SnSi3 (P3m1), -1.6% uniaxial strain along [11-20] | MS2 (remark: doubtful: it includes the strain energy of another functional's geometry) | E_strain: 4.650 meV/atom
ordered W₀.₅Mo₀.₅Se₂ (Pmma) | r2SCAN+D3(BJ) | average volume per atom: 20.5 Å3/atom
Tl₂Ga₂Se₃Te (P3m1), +2.4% uniaxial strain along [11-20], other dimensions held | PBE+D3(BJ) | E_strain: 2.680 meV/atom | uniaxial stress (tension positive): 1.342 GPa
Ni₃Ag₂Cu₃Pd₄ (P3m1) | vdW-DF-C09 | net spin moment: 0.20 μB per atom
Ta5B2Si (I4/mcm), on the lattice of V5B2Si | PBEsol | computed Eg: 0.00 eV
Ag2S (Fm-3m) | HSE06 | computed Eg: 0.00 eV; vs experiment: Ag2S (α, acanthite, P21/c): band gap = 0.9 eV (300 K, direct)
WSeS (Cm), +1% biaxial strain in the (001) plane | HSE06@PBE | computed Eg: 1.34 eV; vs experiment: WSeS (P3m1): optical gap = 1.9 eV (film, 1 layer, 0 K, photoluminescence)
Zr₃In₂Ga₃ (P-6m2) | LDA | crystal density: 7.574 g/cc | mean nearest-neighbour (NN) spacing: 2.861 Å | unit cell dimension a: 6.231 Å | length of lattice vector c: 4.646 Å | average distance from the Zr site to its 12 nearest neighbors: 3.007 Å
LaBiAl₂O₆ (I-42m) | PBE0@PBE | computed smallest direct gap: 4.817 eV
TiO₂ (Pnma), +3% biaxial strain in the (001) plane | Buckingham (force field) (remark: doubtful: it relaxed to a cell whose proportions differ from the given one's by over 8%) | average volume per atom: 17.3 Å3/atom; vs experiment: unstrained TiO2 (P42/mnm): volume = 10.38 Å³/atom (diffraction)
Mn2CoNiP2 (Pmn21), +3% biaxial strain in the (001) plane | MACE-MPA-0 (machine-learned potential) | E_strain: 15.55 meV/atom | average in-plane normal stress (+ tensile, − compressive): 6.800 GPa
SrO (P4/nmm) | HSE06 | computed Eg: 4.94 eV; vs experiment: SrO (Fm-3m): band gap = 5.7 eV
Cd₂SnS₃ (P-3m1) | PBEsol (remark: without LO-TO splitting) | highest phonon wavenumber at q = 0 (without LO–TO splitting): 252 cm-1
HfSnGe₂O₈ (I-4), +0.8% uniaxial strain along [001] | HSE06@PBE | computed Eg: 4.17 eV
ZnPdO₂ (Pmna) | PBE | conduction-band effective mass: 0.51 m_0
HfTlAlAs₂ (P-4m2) | WC | N(E) within ~0.2 eV of EF: 0.680 states/eV per atom